Computed values

C5FeS5 [C2/c] by DFT-LDA => volume 20.0 A^3/atom
Ta8Ru3Cd [#123] by r2SCAN meta-GGA => formation energy -0.14 eV/atom
In3Ga4P6As [#8] by r2SCAN meta-GGA => volume 22.8 A^3/atom
CaMn2O3 [#65], at the lattice parameters of CaCu2O3 by DFT-LDA => net magnetization 1.16 μ_B/atom
GdCdAsO [#129] by v2-sregTM (remark: doubtful) => electron effective mass 0.18 mₑ
Pt3Co3Al2 [#47] by r2SCAN meta-GGA => crystal density 12.74 g/cm3, mean nearest-neighbour distance 2.553 Å, unit-cell edge length a 3.757 Å, unit-cell parameter b 4.032 Å, lattice parameter c 7.023 Å, average distance from the Co site to its 12 nearest neighbors 2.659 Å
VNi3 [P63/mmc] by DFT (PBEsol) => density of electronic states g(E) within roughly 0.2 eV on either side of the Fermi level 0.869 states/eV per atom
Cs2CrBr6 [#225], [110] axis strained uniaxially by +3% by DFT (PBEsol) => net magnetization 0.23 μ_B/atom
Ni5Si [#65] by DFT (PBEsol) => net magnetization 0.10 μ_B/atom
Pd6InSb [#123] by DFT (PBEsol) => density of electronic states g(E) within roughly 0.2 eV on either side of the Fermi level 0.327 states/eV per atom
Cs2SnPbSe6 [#1], (001)-plane biaxial strain: -1% by r2SCAN meta-GGA => orientationally averaged effective hole mass (harmonic average) 1.814 mₑ
Co5Ge3 [#65] by DFT (PBEsol) => formation energy -0.22 eV/atom
KB2BiO6 [#148] by DFT (PBEsol) => Voigt–Reuss–Hill shear modulus 28.53 GPa, polycrystalline Young's modulus (Hill) 72.33 GPa, elastic modulus C11 136.0 GPa, elastic modulus C12 33.23 GPa, elastic modulus C13 31.49 GPa
CoPt2Ni9 [#164], (0001)-plane biaxial strain: +1% by DFT (PBEsol) => out-of-plane strain ε⊥ for the (0001) orientation -0.662 %
ordered Mg0.4Hg0.6S [#119] by r2SCAN meta-GGA => lowest photon energy hν with α ≥ 10 μm⁻¹ 2.498 eV, R at 589 nm 21.16 %, n(589 nm) 2.663, extinction coefficient k at 589 nm 0.306, n(193 nm) 2.639, extinction coefficient k at 193 nm 1.104
NbF5 (niobium pentafluoride) [#85], external pressure of 1.5 GPa by r2SCAN+D3(BJ) => calculated band gap Eg 5.42 eV
C7H10Se5 [#1] by rVV10 => compression modulus 13 GPa
Sn7C [#25] by MS0 => density of electronic states g(E) within roughly 0.2 eV on either side of the Fermi level 0.198 states/eV per atom
CsInTe2 [Ama2] by r2SCAN meta-GGA => volume 50.6 A^3/atom; vs expt.: CsInTe2 (C2/c): volume = 42.56 Å³/atom (293 K, diffraction)
BaCaIr2O8 [#5] by SOGGA (remark: doubtful: it includes the strain energy of another functional's geometry) => formation energy -1.43 eV/atom
ordered Sn0.5Ge0.5S [#123] by rVV10 => formation energy -0.46 eV/atom
ZnGa2S4 (zinc thiogallate) [#164] by r2SCAN+rVV10 => orientationally averaged effective hole mass (harmonic average) 0.543 mₑ
BiSbO4 (bismuth antimonate) [#141], at the lattice parameters of BiVO4 by DFT (PBEsol) => calculated band gap Eg 2.02 eV
SrB2S4 [#66] by BEEF-vdW => compression modulus 42 GPa
CuTlTe2 [I-42d] by r2SCAN meta-GGA => volume 31.4 A^3/atom
Hf4ZrSnN8 [#38], [010] axis strained uniaxially by -2.4% by r2SCAN meta-GGA => volume 11.8 A^3/atom
Y8Pd [#189], -2.4% equibiaxial strain in (0001), other strain components zero by r2SCAN meta-GGA => density of electronic states g(E) within roughly 0.2 eV on either side of the Fermi level 1.158 states/eV per atom, strain energy 11.30 meV atom⁻¹, average in-plane stress (tensile positive) -2.718 GPa
Sc3Ag2In [#123] by PET-OMat-S (machine-learned potential) => Voigt–Reuss–Hill shear modulus 30.12 GPa, polycrystalline Young's modulus (Hill) 79.49 GPa, elastic modulus C11 94.24 GPa, elastic modulus C12 61.15 GPa, elastic modulus C13 64.72 GPa, elastic modulus C33 92.02 GPa
Co2MgSi [#225] by PET-OMat-S (machine-learned potential) => Voigt–Reuss–Hill shear modulus 82.37 GPa, polycrystalline Young's modulus (Hill) 211.5 GPa, elastic modulus C11 247.6 GPa, elastic modulus C12 121.0 GPa, elastic modulus C44 98.23 GPa, VRH Poisson's ratio 0.284
Sc6Ru3Rh2 [#71] by DFT (PBEsol) => formation energy -0.63 eV/atom
LaYCN2O2 [#156] by SevenNet-0 (machine-learned potential) => Voigt–Reuss–Hill shear modulus 25.10 GPa, polycrystalline Young's modulus (Hill) 69.92 GPa, elastic modulus C11 147.8 GPa, elastic modulus C12 81.41 GPa, elastic modulus C13 82.41 GPa, elastic modulus C33 199.2 GPa
Fr4NaAg3S4 [#12] by HSEsol => calculated band gap Eg 2.43 eV